DFT results

HSE06 gives MnOsAl (P4/nmm) (remark: without LO-TO splitting) a maximum zone-center phonon frequency (no LO-TO splitting) of 402 cm⁻¹.
GGA-PBEsol gives HfIrMoZr (P4mm, tetragonal) a softest optical mode frequency at q = 0 (negative if unstable) of 102.0 cm⁻¹.
HSE06 gives HgS₂TeZn₂ (Imm2, orthorhombic) a theoretical bandgap of 0.9 eV.
r²SCAN gives CaMg5P4 (P-3m1) a second-order elastic constant C13 of 30.20 GPa, a second-order elastic constant C33 of 110.2 GPa, a second-order elastic constant C44 of 38.60 GPa, a νH of 0.261, an aggregate compressional wave velocity VP of 6.978 km s⁻¹ and a transverse sound velocity vt of the polycrystalline aggregate of 3.971 km s⁻¹.
GGA-PBEsol predicts that FeOPdTe (P4/nmm, tetragonal) (at 3 GPa) has a magnetic moment per atom of 0.8 μ_B/atom.
As measured, YVO4 (I41/amd) has a volume of 13.28 Å³/atom (diffraction). TM predicts that wakefieldite (yttrium orthovanadate) has a volume per atom of 13 Å3/atom.
EAM (force field) predicts that L12 AgCu₃ (Pm3̄m, cubic) has an aggregate compressional wave velocity VP of 3.827 km s⁻¹, a transverse sound velocity vt of the polycrystalline aggregate of 1.481 km s⁻¹ and an elastic-constant Debye temperature TD of 209.7 K.
r²SCAN gives Cl₆InRbSn (P312, trigonal) a bulk modulus B0 of 14 GPa.
SevenNet-l3i5 (machine-learned potential) predicts that Be₃S₂Se₄Zn₃ (Cm, monoclinic) has a bulk modulus B0 of 71 GPa.
GGA-PBEsol predicts that AuCaF₅ (P1̄, triclinic) (remark: without LO-TO splitting) has a maximum zone-center phonon frequency (no LO-TO splitting) of 598 cm⁻¹.
In the lab, unstrained SiC (cubic, F-43m) shows a smallest direct gap of 6.0 eV (300 K). HSE06 predicts that SiC (silicon carbide) (I2₁2₁2₁, orthorhombic) (-0.5% biaxial strain in the (001) plane) has a theoretical lowest direct bandgap of 0.168 eV.
MACE-MPA-0 (machine-learned potential) predicts that SiGe9 (Cm) has a bulk modulus B0 of 75 GPa.
LDA predicts that Mg2HgZnTe2S2 (Fmm2) (remark: doubtful: it includes the strain energy of another functional's geometry) has a Mg₂HgZnS₄–Mg₂HgZnTe₄ mixing energy (I4̄2m endmembers as reference) of 44.46 meV/atom.
GFN1-xTB (tight binding) predicts that As₂Ga₄InP₃ (R3m, rhombohedral) (+1% uniaxial strain along [11-20]) has a volume per atom of 24 Å3/atom.
Experiment gives unstrained La2O3 (P-3m1) a band gap of 5.9 eV. LDA (VWN) predicts that hexagonal lanthanum oxide (P3̄m1, trigonal) (+2.4% biaxial strain in the (10-10) plane) has a theoretical bandgap of 3.7 eV.
HSE06 gives Al3GaAsSb3 (Pmm2) a theoretical bandgap of 1.2 eV.
GGA-PBEsol predicts that Ir5In (P-62m) (on the lattice of Pt5In) has a room-temperature resistivity of 37 micro-ohm cm.
HSE06 predicts that WO₃ (tungsten trioxide) (P4̄2₁m, tetragonal) (-0.75% biaxial strain in the (100) plane) has a softest optical mode frequency at q = 0 (negative if unstable) of 41.95 cm⁻¹.
GGA-PBEsol gives Cd3ZnS4 (R3m) a theoretical bandgap of 1.1 eV.
PET-OMat-S (machine-learned potential) predicts that AlNi₂Y (P4/mmm, tetragonal) has a formation energy per atom of -0.4 eV/atom.
r²SCAN gives AlNiCu (P4mm) a volume per atom of 12 Å3/atom.
r2SCAN+rVV10+SOC predicts that AuIn₄PtSc₆ (I4/mmm, tetragonal) has a volume per atom of 21 Å3/atom.
r²SCAN gives C₂N₃Ta₂W₃ (P3m1, trigonal) a room-temperature resistivity of 35 micro-ohm cm.
GGA-PBEsol gives CuIn₃Sb₂Te₂ (P4̄m2, tetragonal) (-2% uniaxial strain along [100]) a strain energy per atom of 2.135 meV/atom and a stress along the uniaxial loading direction (positive for tension) of -1.115 GPa.
PET-MAD-S 1.6+D3(BJ) (machine-learned potential) gives Cl₂F₂La₂Se (R3̄m, rhombohedral) (+2.4% uniaxial strain along [1-100], other dimensions held) a softest optical mode frequency at q = 0 (negative if unstable) of 49.43 cm⁻¹.
HSE06 predicts that HgPb₂S₆Sn₃ (P3̄1m, trigonal) has a theoretical bandgap of 0.0 eV.
r2SCAN-L predicts that MgNbPt2 (P4/mmm) has a volume per atom of 16 Å3/atom.
r²SCAN gives SrNb2Cu2 (I4/mmm) a volume per atom of 20 Å3/atom.
GGA-PBEsol predicts that Al6P3AsSb2 (P3m1) has a polycrystalline shear modulus in the Voigt-Reuss-Hill approximation of 37.42 GPa, a Hill-averaged Young's modulus of 95.28 GPa, a second-order elastic constant C11 of 126.2 GPa, a second-order elastic constant C12 of 43.92 GPa and a second-order elastic constant C13 of 37.50 GPa.
HSE06 predicts that CoRuTa (P6₃/mmc, hexagonal) (+1.5% uniaxial strain along [0001]) has a softest optical mode frequency at q = 0 (negative if unstable) of 98.52 cm⁻¹.
r²SCAN predicts that LaCo2Ga2 (I4/mmm) has a softest optical mode frequency at q = 0 (negative if unstable) of 97.38 cm⁻¹.
EV93 predicts that MgAg2SiS4 (I-4) has a theoretical lowest direct bandgap of 2.640 eV.